compound & space group & system & experimental value & theory & result \\
\hline
rutile TiO2 & - & (001) plane strained biaxially by -2% & - & PET-OMat-S (machine-learned potential) & strain energy per atom 9.096 meV/atom; mean in-plane stress σ_∥ (positive = tensile) -6.968 GPa \\
monoclinic Ti6CN5 & #12 & (100) plane strained biaxially by +2.25% & - & r2SCAN meta-GGA & longest N–neighbour distance in the first coordination sphere 2.210 Å; relative change in the (100) interplanar spacing -1.296 % \\
La2Au4CdGe & R-3m & +1.6% biaxial strain in the (10-10) plane & - & DFT (PBEsol) & lattice parameter a 4.732 Å; c-axis lattice parameter 27.24 Å; calculated density 11.59 g cm⁻³; mean nearest-neighbour distance 2.891 Å; minimum distance from Au to its nearest neighbors 2.833 Å; longest Au–neighbour distance in the first coordination sphere 3.655 Å \\
cubic RuCoAl2 & #225 & - & - & SevenNet-l3i5 (machine-learned potential) & formation energy per atom -0.69 eV atom⁻¹ \\
tetragonal BaPt2S3 & #92 & - & - & DFT-LDA & conduction-band effective mass 0.98 mₑ \\
Fe2InO4 & R-3m & +3% biaxial strain in the (0001) plane & - & vdW-DF-C09 & density of electronic states g(E) within roughly 0.2 eV on either side of the Fermi level 0.573 states/eV per atom; spin polarization near the Fermi level -88.86 %; largest local magnetic moment (spin contribution) 3.857 Bohr magnetons \\
tetragonal Sr3HfSn2O9 & #123 & - & - & CHGNet 0.3.0 (machine-learned potential) & average volume per atom 14.0 Å³ per atom \\
Zn2SeTe & P-4m2 & +2% uniaxial strain along [110], other dimensions held & - & Stillinger-Weber (force field) & lowest optical phonon frequency at Γ (imaginary shown as negative) 107.2 cm^-1 \\
ZrN & P63/mmc & +0.5% uniaxial strain along [0001] & unstrained ZrN (Fm-3m): volume 11.99 Å³/atom (diffraction) & AM05 & average volume per atom 11.8 Å³ per atom \\
trigonal TiSnO4 & #164 & external pressure of 2 GPa & - & SevenNet-0 (machine-learned potential) & average volume per atom 26.5 Å³ per atom \\
tetragonal Sr2RuNbO6 & #123 & (001) plane strained biaxially by +2% & - & DFT (PBE) & lattice parameter a 4.113 Å; c-axis lattice parameter 7.905 Å; calculated density 5.775 g cm⁻³; mean nearest-neighbour distance 2.153 Å; minimum distance from Ru to its nearest neighbors 2.014 Å; longest Ru–neighbour distance in the first coordination sphere 2.057 Å \\
hexagonal MnTe & #194 & (0001) plane strained biaxially by -1% & unstrained MnTe (Fm-3m): volume 26.73 Å³/atom (diffraction) & DFT (PBE) & average volume per atom 23.9 Å³ per atom \\